Task: estimate the r2SCAN+U result for LiLa2MoO6 in P21/c.
Answer: volume 12.6 A^3/atom
Experimentally, LiLa2MoO6 (P21/c) has a volume of 12.54 Å³/atom (295 K, diffraction).

Task: estimate the r2SCAN meta-GGA result for D023 zirconium trialuminide.
Answer: shear modulus G 91 GPa and E 214 GPa
Experiment gives ZrAl3 (I4/mmm) a Young's modulus of 200 GPa (295 K, Berkovich nanoindentation).

Q: What does r2SCAN meta-GGA give for In3CsO5 in Pnma?
A: The magnetic moment per atom is 0.00 μ_B/atom.

Q: What does r2SCAN+rVV10 give for Zn2SeS in P-4m2?
A: The bulk modulus K is 74 GPa.

Task: estimate the HSE06 hybrid DFT result for sinoite (disilicon dinitride oxide).
Answer: κL along a at 300 K (HSE06, BTE) 76.67 W m⁻¹ K⁻¹, κph,b (300 K, HSE06 BTE) 98.58 W m⁻¹ K⁻¹, HSE06 lattice thermal conductivity κ_lat in the c direction at 300 K from the phonon Boltzmann equation 99.00 W m⁻¹ K⁻¹, mean free path above which phonons carry half of the heat at 300 K (Boltzmann transport, HSE06) 229.5 nm, HSE06-BTE average κ_lat at 300 K with no isotope scattering 92.89 W m⁻¹ K⁻¹ and fractional four-phonon scattering rate Γ4/Γ_tot of heat-carrying phonons at 300 K from the HSE06 Boltzmann transport equation (BTE) 5.4 %

Task: estimate the Boltzmann equation in the hybrid HSE06 result for BaGa4O7 in C2/c (temperature: 300).
Answer: average κL at 300 K (HSE06, BTE) 5.10 W m⁻¹ K⁻¹, LTC in the most thermally resistive direction at 300 K from the phonon Boltzmann equation at the HSE06 level 4.22 W m⁻¹ K⁻¹, lattice thermal conductivity anisotropy ratio κ_max/κ_min at 300 K (BTE, HSE06) 1.59, mode-averaged relative phonon linewidth ⟨Γ/ω⟩ (HSE06 + BTE, 300 K) 1.70 % and relative weight of the Wigner coherence term in κ_lat at 300 K (BTE with the HSE06 hybrid functional) 7.51 %

Task: estimate the fully quasi-harmonic phonons in HSE06 (with r2SCAN's k-mesh correction) result for Al2InN3 in Cmc21.
Answer: full-QHA orientation-averaged linear expansion coefficient αL at 300 K with the HSE06 hybrid functional 3.4 ppm/°C

Q: What does HSE06 hybrid DFT give for scandium tellurate in P321?
A: The calculated lowest direct bandgap is 5.07 eV.

Task: estimate the r2SCAN meta-GGA result for TiBa3S5 in I4/mcm.
Answer: magnetic moment per atom 0.00 μ_B/atom

Task: estimate the r2SCAN meta-GGA result for SnBeAsP in Cc.
Answer: average sound velocity vm 3.64 km s⁻¹, highest acoustic velocity v_max over all propagation directions 5.84 km s⁻¹, minimum acoustic velocity v_min over all propagation directions 2.79 km s⁻¹, acoustic impedance Z (polycrystal) 25.5 MRayl and Cahill–Watson–Pohl κL,min at T = 300 K 0.80 W m⁻¹ K⁻¹

Task: estimate the r2SCAN+rVV10 result for L-Mg2NF.
Answer: shear modulus G 79 GPa and E 192 GPa

Q: What does r2SCAN+rVV10 with independent particles and HSE06's gap, where absorption reaches 1 per μm give for NbLiRb2S4 in Fddd?
A: The photon energy at which the absorption coefficient reaches 1 μm⁻¹ is 3.49 eV.

Q: What does r2SCAN meta-GGA give for the (100) surface of PbTi3O7 in P21/m?
A: The surface energy σ is 0.64 J/m2.

Q: What does r2SCAN meta-GGA give for SnMgPr in I4/mmm?
A: The spectral bandwidth of optical hyperbolicity is 0.00 eV, the chroma in the L*a*b* color space is 1, the L* is 72, the CIE a* is 1, the b* color value (+ yellow, − blue) is 0.0 and the lowest plasma energy Ep over electric-field directions is 2.05 eV.

Task: estimate the Boltzmann equation in the hybrid HSE06 result for sulvanite NbCu3Te4 (temperature: 300).
Answer: average κL at 300 K (HSE06, BTE) 4.35 W m⁻¹ K⁻¹, LTC in the most thermally resistive direction at 300 K from the phonon Boltzmann equation at the HSE06 level 4.35 W m⁻¹ K⁻¹, lattice thermal conductivity anisotropy ratio κ_max/κ_min at 300 K (BTE, HSE06) 1.00, mode-averaged relative phonon linewidth ⟨Γ/ω⟩ (HSE06 + BTE, 300 K) 1.18 % and relative weight of the Wigner coherence term in κ_lat at 300 K (BTE with the HSE06 hybrid functional) 1.13 %

Task: estimate the optB86b-vdW result for La2TeI2 in R-3m.
Answer: enthalpy of formation -1.52 eV per atom

Task: estimate the strained cells' stresses (r2SCAN+D4) result for AuAsS in Pca21.
Answer: longitudinal modulus M passed to AMSET 70 GPa

Q: What does Boltzmann equation in r2SCAN give for RbSbTeO6 in Imma (temperature: 300)?
A: The r2SCAN direction-averaged lattice thermal conductivity κL at 300 K is 3.1 W m⁻¹ K⁻¹, the lowest directional κL at 300 K (r2SCAN, phonon BTE) is 2.89 W m⁻¹ K⁻¹, the lattice thermal conductivity anisotropy ratio κ_max/κ_min at 300 K (BTE, r2SCAN) is 1.19, the r2SCAN Boltzmann-equation mean phonon linewidth relative to frequency at 300 K is 2.65 % and the wave-like tunneling fraction of the lattice thermal conductivity at 300 K from the Boltzmann transport equation with r2SCAN is 13.80 %.

Task: estimate the Boltzmann equation in r2SCAN result for Sc2SiTe in R-3m (remark: without scattering by electrons; metallic, and in good metals electrons carry most of the heat; the lattice part leaves out scattering by electrons, so may be too high).
Answer: r²SCAN Wiedemann-Franz electronic thermal conductivity κel at 300 K 34.00 W m⁻¹ K⁻¹, lattice thermal conductivity anisotropy ratio κ_max/κ_min at 300 K (BTE, r2SCAN) 1.03, lowest directional κL at 300 K (r2SCAN, phonon BTE) 8.75 W m⁻¹ K⁻¹ and r2SCAN direction-averaged lattice thermal conductivity κL at 300 K 8.9 W m⁻¹ K⁻¹

Task: estimate the r2SCAN meta-GGA result for the (110) face of Zn2OSe in I-42d.
Answer: surface energy σ 0.57 J/m2

Task: estimate the r2SCAN meta-GGA result for Y2BaO2 in I4/mmm (remark: the magnetic order is undecided).
Answer: magnetic moment per atom 0.02 μ_B/atom

Q: What does r2SCAN+rVV10 give for NiNdCl in P-3m1?
A: The enthalpy of formation is -1.37 eV per atom.

Q: What does r2SCAN meta-GGA give for Zn3MgY2 in P-3m1?
A: The phonon-limited resistivity at 300 K along the most conductive direction (r2SCAN, with any spin-orbit correction) is 53.51 μΩ cm.

Q: What does AMSET without the carriers' screening of phonons (r2SCAN's bands fitted to HSE06's, with spin-orbit coupling) give for SnBeCu2Te4 in I-4?
A: The hole mobility at 600 K (AMSET) is 154 cm²/(V s), the p-type PF_max (AMSET, 600 K) is 38.0 μW/(cm K²), the thermoelectric power from AMSET for 10¹⁹ holes/cm³ at 600 K is 347 uV/K, the figure of merit zT at 600 K and optimal hole doping, using an assumed value of κl is 1.14, the AMSET hole mobility along the second-best axis at 600 K is 148 cm²/(V s) and the 1/τ_POP (holes, pure crystal, 600 K) is 21.4 per ps.

Task: estimate the r2SCAN+rVV10 result for SrIn2Se4 in Fddd.
Answer: enthalpy of formation -1.21 eV per atom

Task: estimate the HSE06+D3 result for 3R-zirconium(II) chloride.
Answer: enthalpy of formation -1.94 eV per atom
In experiments on ZrCl2 (phase not stated), the formation enthalpy is -502 kJ/mol, or -1.734 eV/atom (298.15 K).

Task: estimate the HSEsol result for CaGe3Se4 in R3m.
Answer: calculated lowest direct bandgap 0.96 eV, calculated Eg (with SOC) 0.94 eV, density 5.05 g/cc and signed distance to the hull of all other phases (positive above) 46 meV/atom

Q: What does r2SCAN meta-GGA give for the (010) face of AlInTe3 in Cc?
A: The ionisation energy is 5.23 eV.

Q: What does r2SCAN+rVV10 give for the (101) face of InBa3As3 in Pnma?
A: The surface energy σ is 0.59 J/m2.

Task: estimate the DD-RSH-CAM with spin-orbit coupling result for BCTSe in Ama2.
Answer: calculated energy by which the lowest direct gap exceeds the band gap with the DD-RSH-CAM functional 0.00 eV

Task: estimate the r2SCAN meta-GGA result for MgAg5 in P-62m.
Answer: shear modulus G 29 GPa and E 79 GPa

Task: estimate the r2SCAN+rVV10 result for In2Ag2SiSe6 in Cc.
Answer: bulk modulus K 37 GPa